Simulation summary

crystal	symmetry	system	functional	remark	result	measured
InAl4P4As	Imm2	-	GGA-PBEsol	-	shear modulus (Hill average) 40.72 GPa; Young's modulus (Hill average) 104.4 GPa; Poisson's ratio (Hill average) 0.282; Vickers hardness (empirical estimate) 6.149 GPa; longitudinal speed of sound in a polycrystal 6.467 km/s	-
TaPdTe5	Cmcm	-	LDA	-	density of states within about 0.4 eV of the Fermi level 0.330 states/eV per atom	-
TiMoS₃Se	R3m, No. 160	-	rev-vdW-DF2	-	lattice constant a 3.281 Å; lattice constant c 36.42 Å	-
Fe₂O₃	R-3c, No. 167	(10-11)-oriented surface, 7.8 Å film	SevenNet-l3i5 (machine-learned potential)	-	surface energy 1.35 J/m2	Fe2O3 (haematite, R-3c): mean surface energy 1.357 J/m² (surface free energy in vacuo)
Ni₂CuAl	R-3m, No. 166	-	GGA-PBEsol	-	formation energy -0.07 eV/atom	Ni2CuAl (alloy, Pm-3m): formation enthalpy -155.6 kJ/mol (high-temperature direct reaction calorimetry)
CaAg₂TeSe₄	Imma, No. 74	neutral Te antisite on the Ca site, 32-atom cell, from the pure elements	r²SCAN	-	formation energy 4.37 eV	-
CuSiO₃	Pmma, No. 51	substitutional Li on the Si site, 25% Li	PBE0	not the ground state; doubtful: the k-mesh, or the interpolation on it, may be too coarse	theoretical gap between filled and empty levels 0.327 eV	-
Hf3ZrS7Te	P3m1	Ta substituting for Zr, 1 in 4	r²SCAN+D3(BJ)-ATM	-	density of states within about 0.4 eV of the Fermi level 0.214 states/eV per atom	-
1T-SiTe2	P-3m1	Mn substituting for Si, 1 in 9	HSE03	-	largest spin moment on one atom 3.791 μB	-
Ta₃W₄Mo	P4/mmm, No. 123	(110)-oriented surface, 6.8 Å film	r²SCAN	-	work function 4.79 eV	-
NaTePO5	P-1	F substituting for O (site 5 of 5), 1 in 20	SevenNet-0 (machine-learned potential)	-	substitution energy -0.56 eV	-
Sb₆STe₈	Cm, No. 8	atomically thin sheet, 1 layer	rVV10	-	formation energy -0.05 eV/atom	-
RbAuSe	Cmcm, No. 63	(100)-oriented surface, 13.5 Å film	GGA-PBEsol	-	surface energy 0.17 J/m2	-
Pd₂AuSn₄	R-3m, No. 166	(10-11)-oriented surface, 11.2 Å film	MS-PBEl	doubtful	work function 4.25 eV	-
Y₃Sc₂AlPN₅	P1, No. 1	middle pair	GGA-PBEsol	-	interaction energy of the pair (negative for attraction) 0.107 eV	-
Cd₃Zn₃S₄Se₂	C2, No. 5	(100)-oriented surface, 12.1 Å film	EV93	-	theoretical smallest direct gap 2.183 eV	-
Mo₂CSi	P-6m2, No. 187	(11-20)-oriented surface, 7.4 Å film	GGA-PBEsol	-	density of states within about 0.2 eV of the Fermi level 0.568 states/eV per atom	-
LaPtPdIn	R3m, No. 160	(11-20)-oriented surface, 4.6 Å film	r²SCAN+SOC	doubtful	density of states within about 0.2 eV of the Fermi level 0.408 states/eV per atom	-
CaPd₂Sb	Pnma, No. 62	substitutional Zr on the Ca site, 1 in 8	HSE	-	density of states within about 0.4 eV of the Fermi level 0.232 states/eV per atom	-
Ag₂ZnSiO₄	Pc, No. 7	substitutional Ni on the Si site, 1 in 4	r²SCAN	-	theoretical widest gap near the Fermi level 0.577 eV; theoretical gap between filled and empty levels 0.129 eV	-
Zn₃In	Cmcm, No. 63	(010)-oriented surface, 12.6 Å film	GGA-PBEsol	-	mean distance to the nearest neighbour 2.618 Å; distance between the film's outermost nuclei 11.15 Å; shortest distance between two atoms 2.528 Å	-
NdRhSi₃	I4mm, No. 107	(100)-oriented surface, 4.2 Å film	PBEsol+SOC	-	magnetic moment 0.69 μB/atom	-
SbS	P-3m1	Sn substituting for Sb (site 2 of 3), 1 in 24	MACE-MPA-0+D3(BJ) (machine-learned potential)	-	substitution energy -0.56 eV	-
BiInS3	Pnma	(001) surface, 13.0 Å film	HISS	doubtful: it includes the strain energy of another functional's geometry	surface energy 0.10 J/m2	-
La₂ScInO₆	P2₁/c, No. 14	-	MACE-MPA-0 (machine-learned potential)	-	lowest optical phonon at the zone centre (negative if imaginary) 81.69 cm⁻¹	-
LaAg5	F-43m	neutral Ag-on-La antisite, 24-atom cell	BEEF-vdW	-	density of states within about 0.4 eV of the Fermi level 0.462 states/eV per atom	-
La3RhAl3Sn2	P-62m	(10-10) surface, 6.4 Å film	r²SCAN+SOC	-	work function 3.35 eV	-
Al₂O₃	P2₁/c, No. 14	(010)-oriented surface, 18.0 Å film	HSE12s	-	theoretical band gap 5.18 eV	bulk Al2O3 (phase not stated): band gap 8.85 eV (perpendicular orientation)
K₃WO₃F₃	R3, No. 146	substitutional Cl on the O site, 1 in 9	r²SCAN+D3(BJ)	-	net spin moment of the cell 1 μB	-
W₂TiMoSe₈	Cm, No. 8	substitutional Nb on the W site (site 2 of 2), 1 in 4	HSE06+D3(BJ)	-	substitution energy -0.86 eV	-
Mg3ZrCu4	R-3m	-	MACE-MPA-0 (machine-learned potential)	-	volume 16.1 Å³/atom	-
RhPd₄Cu₅	P4/mmm, No. 123	neutral Cu antisite on the Pd site (site 1 of 2), 40-atom cell, from the pure elements	GGA-PBEsol	-	formation energy 0.06 eV	-